Calculated properties

## ReMn2B6 (space group Cmcm)
DFT (PBE) results
modulus of rigidity: 240 GPa
Young's modulus: 568 GPa

## PO$_2$ (space group Cm, monoclinic)
r²SCAN+rVV10 results
computed bandgap energy: 5.15 eV

## CsTlCd$_2$Br$_6$ (space group P1, triclinic), no spin
DFT (r2SCAN) results
bulk modulus: 12 GPa

## Mn$_2$TlAsTe (space group P4/mmm, tetragonal)
a test of r²SCAN's magnetic order (no splitting calculated) results
average altermagnetic spin splitting (HSE06): 0.000 eV

## EuIrSnGe (space group Cmc21)
DFT (r2SCAN) results
magnetic moment per atom: 0.00 μB/atom

## Ca3EuN2I2 (space group No. 6)
DFT (r2SCAN) results
magnetic moment per atom: 0.88 μB/atom

## CoBeB (space group P-62m)
DFT (r2SCAN) results
average volume per atom: 7.5 A^3/atom

## CaLa$_3$C (space group R$\bar{3}$m, rhombohedral)
r²SCAN+rVV10 results
maximum magnetic moment on an individual atom: 0.09 μ_B
saturation magnetic polarisation J$_s$: 0.03 T
magnitude of the spin polarization at the Fermi level: 1 %
energy of the lowest non-ferromagnetic order relative to the ferromagnetic state: 24 meV per magnetic atom

## NaNi3ScO5 (space group P2/m)
DFT (r2SCAN) results
computed smallest direct gap: 2.40 eV

## Na$_2$Zn$_3$O$_4$ (space group C2/m, monoclinic)
hybrid DFT (HSE06) results
computed bandgap energy: 2.59 eV

## α-CrO$_2$H (space group R$\bar{3}$m, rhombohedral)
DFT (r2SCAN) results
ΔH$_f$: -1.92 eV/atom
measured: Cr2O3(H2O) (phase not stated): formation enthalpy = -358 kcal/mol, or -1.94 eV/atom (298 K)

## β-AlH$_3$
DFT (r2SCAN) results
ΔH$_f$: -0.06 eV/atom
measured: formation enthalpy = -8.001 kJ/mol (powder, DSC)

## InAlSb2 (space group I-42d)
hybrid DFT (HSE06) results
computed smallest direct gap: 1.24 eV

## PbMnF$_4$ (space group Fdd2, orthorhombic)
PBE+U results
computed smallest direct gap: 4.42 eV

## Cs$_3$NiO$_2$(O$_2$)$_2$ (space group P1, triclinic)
r²SCAN+U results
crystal density: 4.03 g/cm³
formation energy ΔE$_{cp}$ relative to the most competing phases: 9 meV/atom

## Ba$_2$BiTaN$_2$ (space group P2$_1$/m, monoclinic), no spin
r²SCAN+rVV10 results
modulus of rigidity: 26 GPa
Young's modulus: 65 GPa